First-principles data

r²SCANh gives the neutral aluminum vacancy (V_Al) in ScBi2AlO6 (R3, #146) (40-atom host supercell) a calculated largest energy gap near the Fermi level of 2.491 eV, a calculated electronic gap between occupied and empty levels of 0.000 eV and a highest spin magnetic moment among all atomic sites of 0.057 μB.

DFT (r2SCAN) gives the neutral gallium vacancy (V_Ga) in InGaS3 (R3c, #161) (30-atom host supercell) a calculated largest energy gap near the Fermi level of 0.416 eV and a calculated electronic gap between occupied and empty levels of 0.000 eV. Experimentally, undoped InGaS3 (P61) has a band gap of 2.73 eV (imaging spectroscopic ellipsometry).

DFT (r2SCAN) gives Zn2STe (P3m1) a calculated largest energy gap near the Fermi level of 0.739 eV and a calculated electronic gap between occupied and empty levels of 0.739 eV. Experimentally, ZnS0.5Te0.5 (alloy) has a band gap of 2.36 eV.

HSE06@PBE predicts that Br substituting for Se in GeSiS2Se2 (P1) (1 in 12) (remark: doubtful) has a calculated largest energy gap near the Fermi level of 0.898 eV.

HSE06+D4 predicts that In2Ga3As5 (Cm, #8) has a calculated largest energy gap near the Fermi level of 0.611 eV and a calculated electronic gap between occupied and empty levels of 0.611 eV. Experimentally, Ga0.6In0.4As (alloy, F-43m) has a band gap of 0.9 eV (polycrystal, direct, n-type, extrapolated to 0 K, optical absorption).

hybrid DFT (HSE06) predicts that TiGe3Si2N8 (Pm, #6) has a calculated largest energy gap near the Fermi level of 3.449 eV and a calculated electronic gap between occupied and empty levels of 3.449 eV.

revPBE gives niobium at the molybdenum position (Nb_Mo) in K3Mo2O7I (P63/mmc, #194) (1 in every 4 substituted) a calculated largest energy gap near the Fermi level of 1.968 eV and a calculated electronic gap between occupied and empty levels of 0.512 eV.

hybrid DFT (HSE06) predicts that InGa3N4 (P63mc, #186) has a calculated largest energy gap near the Fermi level of 2.334 eV and a calculated electronic gap between occupied and empty levels of 2.334 eV. In experiments on In0.25Ga0.75N (alloy, wurtzite, P63mc), the band gap is 2.71 eV (film, spectroscopic ellipsometry).

hybrid DFT (HSE06) predicts that a neutral B vacancy in BNbO4 (I41/amd) (36-atom cell) has a calculated largest energy gap near the Fermi level of 2.381 eV, a calculated electronic gap between occupied and empty levels of 0.000 eV, a cell spin magnetic moment of 2.999 μB and a highest spin magnetic moment among all atomic sites of 0.574 μB.

PBEsol0 predicts that carbon at the nitrogen position (C_N) (next to 2 Al) in YScAl4N6 (Cm, #8) (16.7% C doping) (remark: doubtful) has a calculated largest energy gap near the Fermi level of 1.521 eV.

revPBE predicts that SrCa4S5 (R-3m) has a calculated largest energy gap near the Fermi level of 2.478 eV and a calculated electronic gap between occupied and empty levels of 2.478 eV.

hybrid DFT (HSE06) gives FeSi-type ruthenium monosilicide a calculated largest energy gap near the Fermi level of 0.891 eV and a calculated electronic gap between occupied and empty levels of 0.891 eV. Measurements on RuSi (P213) find a band gap of 0.31 eV (activated resistivity).